When O4 Si1 Sr2 (I4/mmm, no. 139) is calculated with PBEsol, the volume is 11.9 Å³ per atom.
As measured, Hg1 S1 (F-43m) has a volume of 25.05 Å³/atom (diffraction). We ran r2SCAN on Hg1 S1 (P3m1, no. 156) and found that its volume is 26.1 Å³ per atom.
When Ga1 In3 O16 V4 (C2, no. 5) is calculated with r2SCAN, the volume is 10.7 Å³ per atom.
When Au1 Co2 Ni1 Pt4 (P4mm, no. 99) is calculated with EAM (force field), the volume is 13.6 Å³ per atom.
When GeS3 (P21/m) is calculated with rev-vdW-DF2, the volume is 21.9 Å³ per atom.
We ran PBEsol on Ag1 Pd5 (C2/m, no. 12) (under biaxial strain of -1% in the (001) plane) and found that its volume is 14.7 Å³ per atom.
Measurements on SnSe (Fm-3m) find a volume of 27.27 Å³/atom (diffraction). We ran BEEF-vdW on SnSe (P63mc) (remark: doubtful: it relaxed to a cell whose proportions differ from the given one's by over 8%) and found that its volume is 33.1 Å³ per atom.
When Ag1 F1 Pb1 Se1 (P4/nmm, no. 129) is calculated with optB88-vdW, the volume is 20.7 Å³ per atom.
Experimentally, Cu2 Ge1 Se4 Zn1 (I-42m) has a volume of 21.73 Å³/atom (diffraction). We ran PBEsol on Cu2 Ge1 Se4 Zn1 (C2, no. 5) and found that its volume is 21.5 Å³ per atom.
We ran PET-OMat-S (machine-learned potential) on C5 Mo2 Ti2 W1 (R3m, no. 160) (under biaxial strain of -3.6% in the (0001) plane) and found that its volume is 9.9 Å³ per atom.
When TiNiCu4Al2 (Pmmm) (-2% biaxial strain in the (010) plane) is calculated with HSE06, the volume is 12.7 Å³ per atom.
We ran rev-vdW-DF2 on Mo3 Se2 Te6 Zr1 (P3m1, no. 156) and found that its volume is 25.4 Å³ per atom.
Experiment gives Tl2SnCl6 (Fm-3m) a volume of 27.53 Å³/atom (diffraction). We ran r2SCAN on Tl2SnCl6 (Fm-3m) and found that its volume is 27.8 Å³ per atom.
Experimentally, Cu1 S1 (P63/mmc) has a volume of 16.97 Å³/atom (diffraction). When Cu1 S1 (R3m, no. 160) is calculated with PBEsol, the volume is 16.9 Å³ per atom.
We ran PBEsol on Cd1 Hg2 Te3 (I4/mmm, no. 139) and found that its volume is 27.1 Å³ per atom.
We ran r2SCAN on Al1 Hf1 N3 Nb1 (P3m1, no. 156) and found that its volume is 10.4 Å³ per atom.
When Hg3 S2 Se2 Zn1 (Cmm2, no. 35) is calculated with r2SCAN, the volume is 26.0 Å³ per atom.
When Al1 Cr4 Fe2 Ga1 (Pmmn, no. 59) (under biaxial strain of -3% in the (010) plane) is calculated with PET-OMAD-S (machine-learned potential), the volume is 10.8 Å³ per atom.
When La1 Pd1 Si2 (Cmcm, no. 63) (under biaxial strain of +0.75% in the (001) plane) is calculated with HISS+SOC, the volume is 19.5 Å³ per atom.
We ran PET-OMat-S (machine-learned potential) on Ag2 Y1 Zn1 (C2/c, no. 15) and found that its volume is 20.4 Å³ per atom.
When CaGeS2 (Fd-3m) is calculated with vdW-DF3-opt2, the volume is 21.5 Å³ per atom.
We ran LDA on Al1 Sb1 Se2 Te1 (P3m1, no. 156) and found that its volume is 25.0 Å³ per atom.
Measurements on Ca3SiO (Pnma) find a volume of 20.98 Å³/atom (diffraction). When orthorhombic antiperovskite Ca3SiO (Pnma, no. 62) is calculated with r2SCAN, the volume is 20.9 Å³ per atom.
We ran PBEsol on Fe1 Nb2 Ta3 (Cmmm, no. 65) (ISPIN = 1) and found that its volume is 16.3 Å³ per atom.
When Mo3 Ni1 Rh4 (Cmm2, no. 35) is calculated with PET-OMat-S (machine-learned potential), the volume is 14.3 Å³ per atom.
When C6H4S4 (P21/c) is measured, the volume is 14.38 Å³/atom (290 K, diffraction). We ran rVV10 on alpha-tetrathiafulvalene (C6H4S4) (P21/c) and found that its volume is 13.6 Å³ per atom.
In the lab, C16H4Cl4N4 (P-1) shows a volume of 12.89 Å³/atom (296 K, diffraction). When C16H4Cl4N4 (P-1, no. 2) is calculated with r2SCAN+rVV10, the volume is 12.3 Å³ per atom.
We ran TM on BeCaO2 (I-42d) and found that its volume is 10.1 Å³ per atom.
We ran r2SCAN+D4 on C30H20 (P-1) and found that its volume is 9.7 Å³ per atom.
We ran r2SCAN on Ruddlesden–Popper Sr3V2O7 (I4/mmm, no. 139) (pressure: 3 GPa) and found that its volume is 12.2 Å³ per atom.
When Ba1 O4 (P2/m, no. 10) is calculated with LDA, the volume is 14.2 Å³ per atom.
When C2 N1 Ti3 (Immm, no. 71) (pressure: 3 GPa) is calculated with PET-OMat-S (machine-learned potential), the volume is 9.9 Å³ per atom.